MgCu2Zn6 (space group C2/m); PET-OMat-S (machine-learned potential); atomic volume 14.5 Å3/atom
InGa6AlN8 (space group P-4m2), neutral Ga monovacancy (site 2 of 2), 32-atom cell; PBEsol; theoretical width of the largest electronic gap close to EF 0.957 eV; theoretical energy of the lowest unoccupied state relative to the highest occupied state 0.068 eV
MnAu2Al (space group P4/mmm), neutral Au monovacancy, 32-atom cell; HSE06 (remark: not the ground state); near-Fermi-level density of states (DOS, window half-width ≈ 0.4 eV) 0.301 states/eV per atom; spin polarization ratio near the Fermi energy -18.49 %; net spin magnetic moment per cell 35.5 μB; largest atomic spin magnetic moment 4.464 μB
(010) TiGeN2O surface (space group Cc), 6.0 Å film; HISS; theoretical direct gap Eg,dir 3.790 eV
rhombohedral KNbO3 (space group R3m), K-site Ta, 1 in 7; MS-PBEl (remark: doubtful: it includes the strain energy of another functional's geometry); ΔE_sub 3.31 eV
(101) Cs2TeCl4I2 surface (space group I4/mmm), 18.8 Å film; optPBE-vdW; ionisation energy 5.96 eV
MgMoO4 (space group C2/c), isolated sheet, 1 layer; HSE06+D3; theoretical direct gap Eg,dir 4.888 eV; vs lab value: MgMoO4 (C2/m): optical gap = 4.97 eV (the energy at which the edge's Urbach tails converge, from 100 to 500 K, by optical absorption, on a single crystal)
TiAgCu4 (space group F-43m), neutral Ti monovacancy, 24-atom cell; optB86b-vdW; near-Fermi-level density of states (DOS, window half-width ≈ 0.4 eV) 0.619 states/eV per atom
MgIn2Se4 (space group P-42m), neutral Mg monovacancy, 28-atom cell; PBEsol; net spin magnetic moment per cell 2 μB; largest atomic spin magnetic moment 0.330 μB
HfPtGe (space group P31m), neutral Ge monovacancy (next to 3 Hf and 6 Pt), 27-atom cell, from the pure elements; PET-OMat-S (machine-learned potential); defect formation enthalpy ΔHf 0.61 eV
KNaLi2S2 (space group P4mm), neutral Li monovacancy, 24-atom cell, from the pure elements; WC (remark: doubtful: it includes the strain energy of another functional's geometry); defect formation enthalpy ΔHf 3.23 eV
δ-Pd2Al3 (space group P-3m1), Al-site Ta (6-fold site), 1 in 27; r²SCAN; near-Fermi-level density of states (DOS, window half-width ≈ 0.4 eV) 0.239 states/eV per atom
MnCo2Se6 (space group C2/m), isolated sheet, 2 layers; HISS (remark: doubtful: the cells may be in different spin or electronic states, so their differences needn't come from the stated change); spin polarization ratio near the Fermi energy 5.86 %
CdHgTe2 (space group Pmn21); r²SCAN; atomic volume 37.2 Å3/atom
NiCu2Al (space group I-4m2), neutral Cu monovacancy (site 1 of 2), 32-atom cell, from the pure elements; rVV10 (remark: doubtful: it includes the strain energy of another functional's geometry); defect formation enthalpy ΔHf 0.80 eV
CrIr2Rh (space group I-4m2), neutral Ir monovacancy (site 1 of 2), 32-atom cell; r²SCAN; mean outward relaxation of the nearest neighbours around the defect 0.007 Å; maximum host-atom displacement 0.044 Å
(010) Hf5TaC6 surface (space group C2/m), 9.7 Å film; HSEsol (remark: doubtful: it includes the strain energy of another functional's geometry); surface energy 3.96 J/m2
Cr2AlC (space group R-3m); HSE06; total magnetic moment per atom 1.11 μB per atom
Cs2NaMnH6 (space group P-3m1), neutral H monovacancy, 30-atom cell, from the pure elements; vdW-DF-cx (remark: doubtful: it includes the strain energy of another functional's geometry); defect formation enthalpy ΔHf 1.21 eV
Fe8Au (space group C2/m); PBEsol; near-Fermi-level density of states (DOS, window half-width ≈ 0.4 eV) 0.924 states/eV per atom; spin polarization ratio near the Fermi energy -10.07 %; largest atomic spin magnetic moment 2.518 μB
Ca2ScPd4Ge3 (space group P-4m2), Ge-site Sb (8-fold site), 16.7% Sb; r²SCAN; relative change in volume per atom 1.980 %
GaS (space group R-3m); HSE06+D3(BJ); theoretical width of the largest electronic gap close to EF 2.444 eV; theoretical energy of the lowest unoccupied state relative to the highest occupied state 2.444 eV; vs lab value: GaS (3-layer polytype, R-3m): band gap = 2.55 eV (film, room-temperature photoluminescence)
(010) CaO2 surface (space group Pna21), 3.6 Å film; N12-SX; ionisation energy 6.34 eV
SrVAlS4 (space group P4/nbm); PET-OMat-S (machine-learned potential); Hill shear modulus 13.14 GPa; modulus of elasticity (Hill average) 34.72 GPa; elastic stiffness c11 49.46 GPa; elastic stiffness c12 20.15 GPa; elastic stiffness c13 17.84 GPa; elastic stiffness c33 87.86 GPa